PBEsol gives Zn2HgAsI3 in Pm (+2.4% biaxial strain in the (010) plane, other dimensions held) (remark: without LO-TO splitting) a maximum zone-center phonon frequency (no LO-TO splitting) of 249 cm⁻¹.
PBEsol predicts that orthorhombic Ni2SnTa2 in Cmmm has a DOS near E_F (about ±0.2 eV) of 0.635 states/eV per atom, a modulus of rigidity (Hill average) of 75.83 GPa, a Hill-averaged Young's modulus of 200.3 GPa, a Poisson's ratio (Hill) of 0.321, a polycrystalline longitudinal sound velocity of 4.691 km/s and a transverse acoustic velocity v_T in polycrystalline form of 2.408 km/s.
PBEsol gives hexagonal ScTa3Zr2 in P-62m (remark: without LO-TO splitting) a maximum zone-center phonon frequency (no LO-TO splitting) of 239 cm⁻¹.
PET-OMAD-S (machine-learned potential) gives rhombohedral Pt2RbSe3 in R-3m a heat of formation of -0.6 eV atom⁻¹.
PBEsol predicts that ScZrIn6 in P4/mmm has a computed energy band gap of 0.0 eV.
TPSS predicts that rhombohedral AgBaGaPd in R3m has a DOS near E_F (about ±0.2 eV) of 0.589 states/eV per atom and a ⟨v_F⟩ of 5.204 10⁵ m/s.
r2SCAN gives InGaAs2 in Cm (remark: without LO-TO splitting) a maximum zone-center phonon frequency (no LO-TO splitting) of 249 cm⁻¹.
rev-vdW-DF2 gives 2H-WSe2 in P63/mmc (at 1.5 GPa) a cell volume per atom of 20 Å³ per atom. In experiments on WSe2 (P63/mmc) at ambient pressure, the volume is 20.26 Å³/atom (diffraction).
MS-B86bl predicts that cubic NNi4 in Pm-3m has a cell volume per atom of 10 Å³ per atom.
HSE06+D3 gives monoclinic NS in P2_1/c (at 6 gigapascals) (remark: doubtful: a label or description may not fit the structure that was computed) a computed energy band gap of 2.3 eV.
OFR2 predicts that hexagonal BaGe2Pt3 in P6/mmm has a cell volume per atom of 19 Å³ per atom.
PET-OMat-S (machine-learned potential) gives tetragonal As2CaMgNa2 in P-4m2 an elastic tensor component C44 of 3.74 GPa, a Poisson's ratio (Hill) of 0.337, a polycrystalline longitudinal sound velocity of 3.848 km/s, a transverse acoustic velocity v_T in polycrystalline form of 1.906 km/s and a Debye characteristic temperature from elastic data of 213.3 K.
PET-OMat-S (machine-learned potential) predicts that orthorhombic AsPRh3 in I2_12_12_1 (+1.6% equibiaxial strain in (100)) has a cell volume per atom of 15 Å³ per atom.
vdW-DF3-opt1 predicts that hexagonal Ag6AlGa3La2 in P-6m2 has a DOS near E_F (about ±0.4 eV) of 0.587 states/eV per atom.
HSE06 predicts that trigonal AuScSe2 in P-3m1 has a computed minimum direct band gap of 1.505 eV.
GW (G₀W₀@LDA) predicts that rock-salt CaSe has a computed minimum direct band gap of 4.303 eV. When it is measured, the smallest direct gap is 4.9 eV.
r2SCAN predicts that tetragonal CuRuZn in P4/nmm has a heat of formation of -0.1 eV atom⁻¹.
HSE06 gives monoclinic Cd2Pb2S3Te in Cm (-0.8% axial strain in the [010] direction) a cell volume per atom of 26 Å³ per atom.
SCAN+rVV10 predicts that anti-ThCr2Si2-type BiGd2O2 has a DOS near E_F (about ±0.2 eV) of 0.120 states/eV per atom, a spin polarization near E_F of -2.55 % and a maximum local spin moment of 6.840 Bohr magnetons.
MS2 predicts that monoclinic AgCdInS3 in Cm has a computed energy band gap of 0.4 eV.
MN12-SX predicts that L12 AgPd3 (-2.25% equibiaxial strain in (001)) (remark: doubtful) has a ⟨v_F⟩ of 6.413 10⁵ m/s.
AM05 gives InGaBP3 in P3m1 (-1% uniaxial strain along [0001]) an energy difference ΔE with respect to the unstrained lattice of 1.138 meV/atom and a uniaxial stress σ (positive in tension) of -1.923 GPa.
HSE06 predicts that BaLaO in P4/nmm has a minimum optical phonon frequency ω_min at the Γ point (imaginary modes negative) of 17.28 cm⁻¹.
PBEsol predicts that cubic Al2CuPt in Fm-3m (remark: without LO-TO splitting) has a maximum zone-center phonon frequency (no LO-TO splitting) of 297 cm⁻¹.
HSE06 gives cubic AlLiRh2 in Fm-3m a heat of formation of -0.8 eV atom⁻¹.
DD-RSH-CAM predicts that InGaAlP3 in P3m1 (+1% biaxial strain in the (0001) plane) has a computed energy band gap of 1.9 eV.
HSE06 gives Rb2AgIrCl6 in I4/m (remark: doubtful) a m_h* (harmonic average over directions) of 2.695 m_0.
r2SCAN gives MgCu2SiO3Se in Cm a minimum optical phonon frequency ω_min at the Γ point (imaginary modes negative) of 46.60 cm⁻¹.
r2SCAN gives tetragonal LaO6TaZr in P4_2nm a cell volume per atom of 14 Å³ per atom.
r2SCAN+SOC predicts that monoclinic As2AuGe in C2/m (+2% equibiaxial strain in (100)) has a DOS near E_F (about ±0.2 eV) of 0.293 states/eV per atom, a ⟨v_F⟩ of 9.129 10⁵ m/s, an energy difference ΔE with respect to the unstrained lattice of 7.531 meV/atom and an average in-plane stress (tensile positive) of 2.854 GPa.
r2SCAN+D3(BJ) predicts that monoclinic Hf2SSe5Ti in Cm has a highest Gamma-point phonon wavenumber of the calculated cell of 315.6 cm⁻¹.
OFR2 predicts that orthorhombic BaGe3Pt in Fmm2 has a cell volume per atom of 21 Å³ per atom. As measured, BaGe3Pt (I4mm) has a volume of 21.31 Å³/atom (293 K, diffraction).